r²SCAN+U+rVV10 gives trirutile Ta2VO6 a volume of 12 Å³/atom. In experiments on it, the volume is 11.05 Å³/atom (diffraction).

r²SCAN predicts that the (11-20) surface of BaGe2 (space group P-3m1) has a work function of 3.1 eV.

r²SCAN gives 1T-SiTe2 (space group P-3m1) a width of the hyperbolic range of photon energy of 0.15 eV, a chroma C* of 12, a lightness L* of 67, a redness a* of 12, a yellowness b* of -3 and a least plasma energy over polarisations of 2.10 eV.

r²SCAN+rVV10 predicts that monoclinic Cs2MgTiTe4 (space group C2/c) has a volume of 41 Å³/atom.

r²SCAN+U+rVV10 predicts that KNaTiCl6 (space group P21) has a calculated band gap of 2.7 eV.

r²SCAN, from the elastic constants predicts that KGeB3 (space group R-3m) has a longitudinal sound speed of a polycrystal of 7.41 km/s, a shear sound speed of a polycrystal of 4.69 km/s and a Debye temperature from the elastic constants of 638 K.

HSE predicts that calcite-type ScBO3 (temperature: 300) has a lattice thermal conductivity along c at 300 K by the Boltzmann equation in HSE06 of 17.74 W/(m K). In experiments on it, the thermal conductivity is 23 W/(m K) (along c, 300 K, absolute steady-state longitudinal heat flow).

r²SCAN+rVV10 gives orthorhombic Rb2NaSbSe2S2 (space group Fmm2) a volume of 30 Å³/atom.

HSE gives PbSnS2 (space group P21/c) a calculated least direct gap of 1.64 eV.

r²SCAN gives orthorhombic BaPbSi (space group Pmn2_1) an electronic permittivity by r2SCAN of 20.02.

r²SCAN, harmonic gives tetragonal Li4Au2InSn (space group P-4m2) a lowest optical phonon at Γ (negative if imaginary) by r2SCAN of 33 cm⁻¹, a highest phonon at Γ without the LO shift by r2SCAN of 362 cm⁻¹, a lowest phonon among the waves that double the cell (negative if imaginary) by r2SCAN of 30 cm⁻¹, a most imaginary phonon (negative, or 0 if there is none) by r2SCAN of 0 cm⁻¹, a top of the phonon spectrum by r2SCAN of 363 cm⁻¹ and a mean phonon frequency by r2SCAN of 190 cm⁻¹.

r²SCAN+rVV10 predicts that tetragonal K2MgZnH2F4 (space group I4/mmm) has a magnetic moment of 0.0 μB/atom.

HSE gives hexagonal Be4TeO7 (space group P6_3mc) a calculated least direct gap of 4.65 eV.

PBEsol, with the gap widened to HSE06's predicts that tetragonal ordered Ga0.5Al0.5P (space group P-4m2) (carriers: electrons) has an electronic permittivity with the gap widened to HSE06's of 8.4 and a static permittivity with the gap widened to HSE06's of 10.6.

r²SCAN+rVV10 predicts that monoclinic NaZn2Cr2O10H3 (space group C2/m) has a bulk modulus of 73 GPa.

r²SCAN gives tetragonal Ca4N2F (space group P4/mmm) a shear modulus of 54 GPa and a Young's modulus of 129 GPa.

r²SCAN predicts that a (001)-oriented tetragonal TlSb2O6 surface (space group P4_2/mnm) has a work function of 5.7 eV.

PBEsol against the same mixture relaxed again predicts that rhombohedral Si13C14P (space group R3) (compare: mixture) has an energy in PBEsol above the mixture of its competing phases of 27 meV per atom.

HSE gives SrPbS2 (space group P4/mmm) a calculated least direct gap of 1.34 eV.

a photodiode's simulation (drift-diffusion, with HSE06's gap and AMSET on r²SCAN's bands) gives trigonal KLiZn2As2 (space group P-3m1) (wavelength: 630, thickness: 600, diameter: 10, bias: 0.5, gap: HSE06, bands: semilocal) a photodiode bandwidth of 38.20 GHz, a quantum efficiency at 630 nm of 100 %, a bandwidth-efficiency product of 38.09 GHz and a saturation current density of 4236.6 A/cm².

r²SCAN+U gives orthorhombic V3(BO3)2 (space group Pnnm) a calculated band gap of 2.6 eV.

r²SCAN predicts that a (10-12)-oriented hexagonal HfBeGe surface (space group P6_3/mmc) has a work function of 4.5 eV.

r²SCAN gives a (131)-oriented monoclinic Ti5NbC6 surface (space group C2/m) a work function of 4.2 eV.

HSE gives monoclinic CeHf7O16 (space group P2) (temperature: 300) a lattice thermal conductivity along c at 300 K by the Boltzmann equation in HSE06 of 8.37 W/(m K).